Calculated properties

Within DFT-r2SCAN, open-framework Si (Si24) is found to have a Hill-averaged shear modulus G_H of 52.84 GPa, a Young's modulus (Voigt–Reuss–Hill average) of 131.3 GPa, an isotropic Poisson ratio (VRH) of 0.242, an estimated Vickers hardness (empirical correlation) of 7.980 GPa and a polycrystalline longitudinal sound velocity of 8.494 km/s. Experiment gives Si (Fd-3m) a shear modulus of 66.2 GPa, a Young's modulus of 169 GPa (single crystal, bulk crystal) and a longitudinal speed of sound of 9.1 km/s. Experiment gives Si (cubic, Fd-3m) a Poisson's ratio of 0.28 and a Knoop hardness of 1150 kgf/mm² (298 K). Ga3InSb4 in R3m, rhombohedral was studied in PET-OMat-S (machine-learned potential), where its Hill-averaged shear modulus G_H equals 23.52 GPa, its Young's modulus (Voigt–Reuss–Hill average) equals 58.88 GPa, its second-order elastic constant C11 equals 73.39 GPa, its second-order elastic constant C12 equals 23.51 GPa, its second-order elastic constant C13 equals 19.56 GPa and its second-order elastic constant C33 equals 84.38 GPa. Ge7Si5 in P3m1, trigonal was studied in SevenNet-l3i5 (machine-learned potential), where its Hill-averaged shear modulus G_H equals 33.76 GPa, its Young's modulus (Voigt–Reuss–Hill average) equals 87.14 GPa, its second-order elastic constant C11 equals 120.3 GPa, its second-order elastic constant C12 equals 50.66 GPa, its second-order elastic constant C13 equals 40.64 GPa and its second-order elastic constant C33 equals 120.3 GPa. Within DFT-PBEsol, PbSn4Se5 in I4/mmm, tetragonal is found to have a Hill-averaged shear modulus G_H of 30.97 GPa, a Young's modulus (Voigt–Reuss–Hill average) of 78.45 GPa, a second-order elastic constant C11 of 96.38 GPa, a second-order elastic constant C12 of 60.19 GPa, a second-order elastic constant C13 of 11.46 GPa and a second-order elastic constant C33 of 144.5 GPa. YAlO3 in R-3, rhombohedral was studied in SevenNet-0 (machine-learned potential), where its Hill-averaged shear modulus G_H equals 65.88 GPa, its Young's modulus (Voigt–Reuss–Hill average) equals 174.4 GPa, its second-order elastic constant C11 equals 276.2 GPa, its second-order elastic constant C12 equals 139.8 GPa, its second-order elastic constant C13 equals 97.28 GPa and its second-order elastic constant C33 equals 268.1 GPa. Within non-SCC DFTB (tight binding), beta-Si3N4 (initialized in the P63/m phase) is found to have a Hill-averaged shear modulus G_H of 106.3 GPa, a Young's modulus (Voigt–Reuss–Hill average) of 286.6 GPa, a second-order elastic constant C11 of 457.5 GPa, a second-order elastic constant C12 of 275.1 GPa, a second-order elastic constant C13 of 188.5 GPa and a second-order elastic constant C33 of 622.8 GPa. As measured, it has a shear modulus of 122 GPa (ceramic, 298 K, hot-pressed with Y2O3 sintering aid), a Young's modulus of 310 GPa (β, ceramic, isotropic polycrystal), a C11 of 433 GPa (single crystal, Brillouin scattering), a C12 of 195 GPa (β, single crystal), a C13 of 120 GPa (β) and a C33 of 574 GPa (β, single crystal). TiWCoAl in Pmmm, orthorhombic was studied in PET-OMat-S (machine-learned potential), where its Hill-averaged shear modulus G_H equals 59.72 GPa, its Young's modulus (Voigt–Reuss–Hill average) equals 160.5 GPa, its isotropic Poisson ratio (VRH) equals 0.344, its polycrystalline longitudinal sound velocity equals 5.199 km/s, its speed of sound (shear waves, polycrystal) equals 2.537 km/s and its θ_D from elastic constants equals 350.3 K. LiCuAg6O4 in C2, monoclinic was studied in MACE-MPA-0+D3(BJ) (machine-learned potential), where its Hill-averaged shear modulus G_H equals 20.13 GPa, its Young's modulus (Voigt–Reuss–Hill average) equals 56.24 GPa, its isotropic Poisson ratio (VRH) equals 0.397, its polycrystalline longitudinal sound velocity equals 3.920 km/s, its speed of sound (shear waves, polycrystal) equals 1.618 km/s and its θ_D from elastic constants equals 225.8 K. zinc-blende SnGe was studied in DFT-PBE, where its Hill-averaged shear modulus G_H equals 28.83 GPa, its Young's modulus (Voigt–Reuss–Hill average) equals 71.02 GPa, its second-order elastic constant C11 equals 72.24 GPa and its second-order elastic constant C44 equals 35.55 GPa. Within MACE-MPA-0 (machine-learned potential), CaOsS3 in Pnma, orthorhombic is found to have a Hill-averaged shear modulus G_H of 31.81 GPa, a Young's modulus (Voigt–Reuss–Hill average) of 83.53 GPa and a ΔE relative to I4/mcm of -40.56 meV atom⁻¹. Au2Pb in Fd-3m was studied in DFT-PBEsol (remark: doubtful: differences from other cells or methods may come from unequal k-meshes, smearings or other settings), where its Hill-averaged shear modulus G_H equals 22.75 GPa, its Young's modulus (Voigt–Reuss–Hill average) equals 63.67 GPa, its second-order elastic constant C11 equals 128.4 GPa, its second-order elastic constant C12 equals 94.03 GPa and its second-order elastic constant C44 equals 27.43 GPa. RuNiGe2 in P4/mmm, tetragonal was studied in SevenNet-l3i5 (machine-learned potential), where its Hill-averaged shear modulus G_H equals 21.47 GPa, its Young's modulus (Voigt–Reuss–Hill average) equals 61.74 GPa, its second-order elastic constant C11 equals 209.5 GPa, its second-order elastic constant C12 equals 186.5 GPa, its second-order elastic constant C13 equals 143.8 GPa and its second-order elastic constant C33 equals 168.9 GPa. ZnScAlO4 in Imma, orthorhombic (in the unit cell of ZnGaAlO4) was studied in DFT-PBEsol, where its Hill-averaged shear modulus G_H equals 85.15 GPa, its Young's modulus (Voigt–Reuss–Hill average) equals 227.7 GPa, its isotropic Poisson ratio (VRH) equals 0.337, its polycrystalline longitudinal sound velocity equals 8.474 km/s and its speed of sound (shear waves, polycrystal) equals 4.203 km/s. Within PET-MAD-S 1.6 (machine-learned potential), InGa2PSb2 in I-4m2, tetragonal is found to have a Hill-averaged shear modulus G_H of 28.12 GPa, a Young's modulus (Voigt–Reuss–Hill average) of 71.57 GPa, a second-order elastic constant C11 of 94.41 GPa, a second-order elastic constant C12 of 22.90 GPa, a second-order elastic constant C13 of 39.40 GPa and a second-order elastic constant C33 of 80.30 GPa. Li2CrTe2 in P-4m2, tetragonal was studied in PET-OMat-S (machine-learned potential), where its Hill-averaged shear modulus G_H equals 6.68 GPa, its Young's modulus (Voigt–Reuss–Hill average) equals 18.21 GPa, its second-order elastic constant C11 equals 37.10 GPa, its second-order elastic constant C12 equals 12.42 GPa, its second-order elastic constant C13 equals 17.06 GPa and its second-order elastic constant C33 equals 31.76 GPa. Within PET-OMat-S (machine-learned potential), NbRu4MoC6 in P-6m2, hexagonal is found to have a Hill-averaged shear modulus G_H of 124.7 GPa, a Young's modulus (Voigt–Reuss–Hill average) of 330.6 GPa, a second-order elastic constant C11 of 465.4 GPa, a second-order elastic constant C12 of 241.5 GPa, a second-order elastic constant C13 of 182.8 GPa and a second-order elastic constant C33 of 733.1 GPa.